Calculated properties

crystal, space group, theory, volume [Å³ per atom], experiment
tetragonal Li2CuVS4, P-42m, r²SCAN, 23.6, -
monoclinic Rb2PbGe, C2, r²SCAN+rVV10, 39.6, -
cubic SrCaSn, F-43m, r²SCAN, 39.3, SrCaSn (Pnma): volume = 35.12 Å³/atom (diffraction)
monoclinic Ag5Mn4Ga5CrTe15, Cm, r²SCAN, 30.9, -
GeS, R-3m, r²SCAN+rVV10, 21.2, GeS (Pnma): volume = 20.48 Å³/atom (diffraction)
Pd5Cu2In2, Cmmm, r²SCAN, 15.2, -
rhombohedral KBa2CrO4(PO4), R3m, HSE06, 15.2, -
LiAlGe, F-43m, r²SCAN, 17.7, "volume = 17.81 Å³/atom (293 K, diffraction)"
NaCu2ScB2S6, P-3, HSEsol, 19.1, -
monoclinic tetraarsenic pentasulfide, P21/m, HSE06+D3, 23.7, volume = 25.17 Å³/atom (diffraction)
orthorhombic ZrTa2C3, Immm, r²SCAN, 11.7, -
rhombohedral TlBi2As2, R-3m, rev-vdW-DF2, 27.7, -
NbMo2Ge2, P4/mbm, r²SCAN, 15.7, -
monoclinic Na2InAlGe4, Cc, r²SCAN+rVV10, 22.3, -
β-CuSCN, R3m, HSE06, 17.9, CuSCN (Pbca): volume = 16.53 Å³/atom (diffraction)
rock-salt InN, Fm-3m, HSE06, 12.5, InN (P63mc): volume = 15.39 Å³/atom (diffraction)
orthorhombic SrDyAuTe3, Pnma, r²SCAN+rVV10, 30.1, -
hexagonal LiC6, P-6m2, r²SCAN, 8.0, -
rhombohedral Pb8NiSi6O21, R-3c, r²SCAN, 14.6, -
trigonal Ta7B8S8, P3m1, r²SCAN, 14.7, -
RuIr2ZnGa2Ge2, Pnn2, PBEsol, 14.8, -
Hf2Os3IrZn2, Pn-3m, r²SCAN, 15.4, -
hexagonal PrCd3P3, P63/mmc, r²SCAN, 24.1, volume = 23.51 Å³/atom (diffraction)
B2 ScPt, Pm-3m, revTPSS, 17.5, volume = 17.45 Å³/atom (diffraction)